compound, symmetry, system, theory, remark, result, observed
double perovskite MgLa2GeO6, -, "Hf-for-Mg substitution, substituted fraction x = 1/4", SOGGA, "doubtful: the moment doesn't fit the electron count, so bands are partly filled on this k-mesh", total spin magnetic moment of the cell 1.515 μB; largest atomic spin magnetic moment 0.493 μB, -
Ag2CdSiS4, Pmn21, "Nb substituting for Ag, 1 in 8", r²SCAN, -, calculated widest DOS gap near the Fermi level EF 0.682 eV; calculated energy of the lowest unoccupied state relative to the highest occupied state 0.000 eV, "undoped Ag2CdSiS4 (Pmn21): band gap 2.56 eV (powder, diffuse reflectance)"
Zr3AlCN, P-3m1, -, optB88-vdW, -, average DOS within approximately ±0.4 eV of the Fermi level 0.384 states/eV per atom, -
KAgCO3, Pcca, "neutral C vacancy, 24-atom cell, from the pure elements", r²SCAN, -, energy of formation 7.9 eV, -
Mg2ZnS2Se, Cmc21, "(100) slab, film thickness 17.9 Å", r²SCAN, -, CBM depth below vacuum 2.8 eV, -
Bi2Si3O9, P63/m, "K substituting for Bi, 1 in 4", GGA-PBEsol, -, lattice parameter along the a axis 6.777 angstrom; unit-cell parameter c 9.882 angstrom; average distance from the dopant site to its 3 nearest neighbors 2.663 angstrom; relative variation of the volume per atom 2.197 %, -
paraelectric barium aluminate, -, "Zr-for-Al substitution, substituted fraction x = 1/12", HSE, -, lattice parameter along the a axis 5.262 angstrom; unit-cell parameter c 8.909 angstrom; average distance from the dopant site to its 4 nearest neighbors 1.966 angstrom; relative variation of the volume per atom 2.359 %, -
ZrTaNi2Ge4, P4mm, -, HISS, "doubtful: a missing or small moment may come from starting with too little spin, or none", average DOS within approximately ±0.4 eV of the Fermi level 0.466 states/eV per atom, -
PdSnS, Pca21, "neutral Sn self-interstitial, 24-atom host supercell", HSE, -, calculated energy of the lowest unoccupied state relative to the highest occupied state 0.000 eV, -
Hf2Ti2Al3, Cmmm, "neutral missing Al atom, 28-atom supercell, referenced to the pure elements", GGA-PBEsol, -, energy of formation 2.7 eV, -
MgHfZrAg, P4mm, "(110) slab, film thickness 8.9 Å", MACE-MPA-0 (machine-learned potential), -, E_surf 1.3 J m-2, -
SrAgIn, P-62m, "(10-10) slab, film thickness 20.2 Å", HSE, -, average DOS within approximately ±0.2 eV of the Fermi level 0.493 states/eV per atom, -
BaMn2PAs, I4mm, "(100) surface, 3.8 Å film", optB88-vdW, -, average DOS within approximately ±0.2 eV of the Fermi level 0.573 states/eV per atom; spin polarization around the Fermi energy -45.18 %; largest atomic spin magnetic moment 3.162 μB, -
C40 NbSi2, P6422, "(11-20) surface, 8.7 Å film", GGA-PBEsol, -, calculated bandgap energy 0.0 eV, "bulk NbSi2 (P6222): band gap 0 eV (a metal, no gap)"
BiBr (bismuth monobromide), P-1, "Sn-for-Bi substitution (site 1 of 4), substituted fraction x = 1/16", MGGAC, -, total spin magnetic moment of the cell 0.998 μB; largest atomic spin magnetic moment 0.286 μB, -
Mg2IrZn2, C2/c, "(110) slab, film thickness 8.5 Å", r2SCAN-L, -, average DOS within approximately ±0.2 eV of the Fermi level 0.391 states/eV per atom, -
Heusler Co2MnGa, Fm-3m, "(110) slab, film thickness 8.0 Å", PET-OMat-S (machine-learned potential), -, E_surf 2.1 J m-2, -
TaAlSi, P3212, "(0001) slab, film thickness 6.7 Å", PET-OMAD-S (machine-learned potential), -, E_surf 2.3 J m-2, -
Cs2GeCl5Br, I4mm, "(100) slab, film thickness 11.0 Å", DFT-LDA, -, calculated lowest direct bandgap 1.920 eV, -
LaCu2P2, -, "(10-11) film, about 12 Å thick (on the ordered crystal's own axes), with Zr for the outermost La", GGA-PBEsol, -, calculated bandgap energy 0.0 eV, -
Sr3PtAl3Sn2, P-62m, -, MACE-MPA-0 (machine-learned potential), -, elastic stiffness c44 43.08 GPa; max. Γ phonon freq. (computed cell) 266.1 1/cm; νH 0.277; longitudinal sound velocity vl (polycrystalline) 3.954 km s⁻¹; polycrystalline shear wave velocity 2.196 km s⁻¹; θD^el 246.7 K, -
Ta2CoIrGe2, Cmm2, -, GGA-PBEsol, -, calculated bandgap energy 0.0 eV, -
CaMgSc2Zn4, R-3m, "neutral Sc-on-Zn antisite (next to 3 Ca, 1 Mg, 4 Sc and 6 Zn), 32-atom cell, from the pure elements", r²SCAN, -, energy of formation 1.4 eV, -
PtIn5, P21/m, "(100) slab, film thickness 12.5 Å", r²SCAN, -, average DOS within approximately ±0.4 eV of the Fermi level 0.392 states/eV per atom, -